BaSbF5 (Pbcm): calculated and measured properties

Volume. Calculations give 16.95 Å³/atom with r2SCAN+rVV10 and 17.55 Å³/atom with DFT-r2SCAN. In the lab it is 17.44 Å³/atom (diffraction).